Calculated properties

DFT-PBEsol gives Mg3Cd4S5Se2 in R3m, no. 160 a bulk modulus of 56 GPa.
PET-MAD-S 1.6+D3(BJ) (machine-learned potential) gives Hg3BeSeTe3 in Pmm2, no. 25 (remark: without LO-TO splitting) a top zone-centre optical mode of 439 1/cm.
SevenNet-0+D3(BJ) (machine-learned potential) predicts that Rb2AgTlI4 in P2/m has a GH of 3.98 GPa, a polycrystalline Young's modulus (Hill) of 10.76 GPa, a VRH Poisson's ratio of 0.350, a vL (polycrystal) of 1.869 km s⁻¹, a speed of sound (shear waves, polycrystal) of 0.898 km s⁻¹ and a θD from the mean sound velocity of 86.73 K.
MACE-MPA-0 (machine-learned potential) gives Sc6CoNi3Zn2 in I4mm, no. 107 (+1.6% biaxial strain in the (001) plane) a volume of 17 Å3/atom.
DFT-r2SCAN gives SrCaSb in I4/mmm, no. 139 (at 2 GPa) a volume of 33 Å3/atom.
r²SCAN+D3(BJ)+SOC predicts that TaPt2S3Te2Se in Cm, no. 8 (remark: doubtful: it includes the strain energy of another functional's geometry) has a formation enthalpy of -0.6 eV per atom.
DFT-PBEsol gives zinc-blende InSb in F-43m (+3% biaxial strain in the (001) plane) a lowest zone-centre optic mode frequency (negative when imaginary) of 165.5 1/cm, a lattice thermal conductivity at 300 K, averaged over x, y and z of 12.34 W/mK, a κL (⊥ c, 300 K) of 12.69 W/mK, a κL along the c axis at 300 K of 11.62 W/mK and an average lattice thermal conductivity of the isotopically pure crystal at 300 K of 12.40 W/mK. In experiments on unstrained InSb (F-43m), the thermal conductivity is 16 W/(m K) (300 K, lattice part) and the thermal conductivity is 0.18 W/(cm K) (300 K). In experiments on unstrained InSb (zincblende, F-43m), the thermal conductivity is 17 W/(m K) (298 K).
PET-OMat-S (machine-learned potential) predicts that Mo2IrRh in Cmmm, no. 65 has a bulk modulus of 278 GPa.
N12 gives Sc6RhP2 in P-62m, no. 189 a formation enthalpy of -0.9 eV per atom.
DFT-PBEsol predicts that Nb3Cu in Cmmm, no. 65 has a resistivity ρ at 300 K of 19 uOhm cm.
DFT-HSE06 predicts that NbVN2 in Imm2, no. 44 (+2.4% uniaxial strain along [001], other dimensions held) has a density of electronic states g(E) within roughly 0.2 eV on either side of the Fermi level of 0.040 states/eV per atom.
DFT-r2SCAN predicts that ordered Mg1.5Cd0.5Cu in P4/mmm, no. 123 (remark: doubtful: the k-mesh, or the interpolation on it, may be too coarse) has a unit cell dimension a of 3.203 Å and a cell length c of 9.951 Å.
DFT-r2SCAN predicts that BaAg2Al in R-3m, no. 166 (on the lattice of BaCu2Al) has a resistivity ρ at 300 K of 15 uOhm cm.
vdW-DF3-opt2 predicts that Sb (antimony) in I4/mmm, no. 139 has a volume of 28 Å3/atom. In experiments on Sb (R-3m), the volume is 29.99 Å³/atom (78 K, diffraction).
DFT-r2SCAN gives Ga2Al4P3As3 in Pmm2 a calculated smallest valence-to-conduction band gap at the same k-point of 1.711 eV.
DFT-r2SCAN predicts that HfNbNi in Ima2, no. 46 (on the lattice of TaNbNi) has an avg. NN distance rNN of 2.553 Å and an average distance from the Hf site to its 15 nearest neighbors of 2.987 Å.
DFT-HSE06 gives Cd6SeTe5 in Pmm2 a volume of 34 Å3/atom.
HSEsol+SOC predicts that chalcopyrite ZnGeP2 in I-42d (+1% biaxial strain in the (110) plane, other dimensions held) has a calculated Eg of 1.8 eV. Experimentally, unstrained ZnGeP2 (I-42d) has a band gap of 2.1 eV (single crystal, 300 K).
DFT-r2SCAN predicts that CaAc2O4 in I4/mmm (remark: doubtful) has a harmonic mean of the directional hole effective masses of 0.961 m0.
DFT-PBEsol predicts that Cs2KInCl6 in R-3 has a lowest zone-centre optic mode frequency (negative when imaginary) of 21.38 1/cm, an average electronic part of the relative permittivity of 2.786, a direction-averaged n(0) of 1.669 and a Δn (ne − no) of 0.004.
DFT-PBEsol predicts that Li2YRhO4 in P2/m, no. 10 has a density ρ of 5.402 g/cm3, an avg. NN distance rNN of 2.068 Å, a unit cell dimension a of 5.099 Å, a b of 3.220 Å, a cell length c of 5.301 Å and a β (conventional cell) of 107.7 °.
DFT-r2SCAN predicts that Zr3PdPt2Zn3In3 in Imm2, no. 44 has a formation enthalpy of -0.6 eV per atom.
DFT-PBEsol gives Cd5MgSSe5 in R3, no. 146 a calculated Eg of 0.9 eV.
PBE0 gives TiRuAl2 in F-43m, no. 216 (-1.2% biaxial strain in the (001) plane) a calculated Eg of 1.5 eV.
DFT-r2SCAN gives RbMgCl3 (rubidium magnesium chloride) in Pm-3m, no. 221 (-1% biaxial strain in the (110) plane) a density ρ of 2.900 g/cm3, an avg. NN distance rNN of 2.691 Å, a d_min(Rb–first shell) of 3.504 Å, a maximum first-shell Rb–neighbour separation r_max of 3.563 Å and a lattice strain perpendicular to the (110) planes of 0.667 %. As measured, unstrained RbMgCl3 (6H, P63/mmc) has a density of 2.77 g/cm³ (single crystal).
DFT-PBEsol predicts that La6Cu2SiGeSe14 in P3, no. 143 has a lowest zone-centre optic mode frequency (negative when imaginary) of 44.61 1/cm.
r²SCAN+rVV10 gives PbSc2S4 in R-3m, no. 166 a calculated smallest valence-to-conduction band gap at the same k-point of 2.156 eV.
DD-PBE0 gives ordered MgSe0.5S0.5 in P3m1, no. 156 (3 + 3 superlattice) a calculated Eg of 4.3 eV.
MACE-MPA-0 (machine-learned potential) predicts that PdPt7Si4 in I-42m has a formation enthalpy of -0.7 eV per atom.
rVV10 gives KSeS7 in Cm, no. 8 a formation enthalpy of -0.3 eV per atom.
DFT-r2SCAN gives AlAsO4 (aluminum arsenate) in Cmmm, no. 65 a lowest zone-centre optic mode frequency (negative when imaginary) of 182.7 1/cm, a lattice thermal conductivity at 300 K, averaged over x, y and z of 52.35 W/mK and an average lattice thermal conductivity of the isotopically pure crystal at 300 K of 52.45 W/mK.
SCAN+rVV10 predicts that InGa2Sb3 in I-4m2 (at 3 GPa) (remark: doubtful: the gap is so narrow that the bands may be crossed or inverted) has a calculated Eg of 0.1 eV.